Computed values

formula; space group; experiment; functional; volume per atom [Å3/atom]
Ca2AgAuCu2Si4; C222; -; HSE06; 17.7
D022 VNi3; I4/mmm; volume 11.14 Å³/atom (diffraction); PET-OMAD-S (machine-learned potential); 10.8
BaCuGaSi2; I-4m2; -; vdW-DF3-opt1; 19.5
V5Co; Cmmm; -; vdW-DF3-opt1; 12.3